Computed values

ordered Zn2BeSn1.25Si1.75N6 (P1) | r2SCAN | volume 10.8 Å3/atom
Mg5ZnO6 (C2/m) | HSE06 | calculated energy band gap 5.51 eV
magnesium manganese silicate olivine, element: Mn | PBEsol+U+V | mean linear-response U 6.29 eV | mean extended Hubbard parameter V for metal–ligand pairs (linear response) 0.78 eV | d-state share of the valence band edge calculated with PBEsol+U+V 29 %
Al2 O6 Te1(001) surface (Pnma) | r2SCAN | specific surface energy 1.12 J/m²
CsCl-type nickel beryllide | r2SCAN with the RPA's correction | mean energy of a vacancy set including the random-phase approximation correction 1.08 eV
As1 Ta2 (P4/nmm) | r2SCAN | enthalpy of formation -0.41 eV/atom
SrLaAlGeO6 (P4/nmm) | HSE06 | calculated energy band gap 5.19 eV
O6 Te2 Zr1 (P2_1) | r2SCAN | mass density 4.99 g/cc | decomposition energy (negative if stable) 17 meV/atom | atomization energy per atom 4.98 eV/atom
Ga3 Pt2 (P-3m1) | r2SCAN | compression modulus 152 GPa
Al2 P4 Sn1 Zn1 (I-42m) | r2SCAN | net magnetization 0.00 Bohr magnetons per atom
Al2 As2 Ca1 (P6_3/mmc) | HSEsol | net magnetization 0.00 Bohr magnetons per atom
C2 Fe1 Sm1 (Amm2) | r2SCAN | shear modulus of elasticity 93 GPa | Young's modulus E 230 GPa
3R-copper indium oxide | DD-r2SCANH with spin-orbit coupling | offset of the lowest direct gap above the band gap computed with DD-r²SCANH 0.93 eV
Br2 Ge1 Sb2 (P-3m1) | r2SCAN+rVV10 | shear modulus of elasticity 12 GPa | Young's modulus E 30 GPa
AlSiCN (P3m1) | HSE06 | calculated Eg (direct) 5.36 eV
Be1 Te4 Zn3(210) surface (Pmn2_1) | r2SCAN+rVV10 | ionization potential 5.43 eV
Si1 W1 (P2_13) | r2SCAN | enthalpy of formation -0.16 eV/atom
Ba1 Hg1 Se2 (Pnma) | r2SCAN | volume 32.2 Å3/atom [lab value: Ba1 Hg1 Se2 (Pmc21): volume 30.76 Å³/atom (153 K, diffraction)]
LaMoO3 (Pnma) | r2SCAN+U | compression modulus 177 GPa
B1 Os1 Ta1 (Pnma) | r2SCAN | net magnetization 0.00 Bohr magnetons per atom
Ga1 In3 S1 Se3 Sn1 (Pa-3) | r2SCAN+rVV10 | enthalpy of formation -0.60 eV/atom
Li1 O4 Si1 Tl1 (Pnma) | r2SCAN | volume 11.8 Å3/atom
Fe8Ga (C2/m) | r2SCAN | enthalpy of formation -0.06 eV/atom
Lu2 S2 Se1 (P3_121) | HSE06 | calculated Eg (direct) 3.35 eV | calculated band gap with SOC 3.02 eV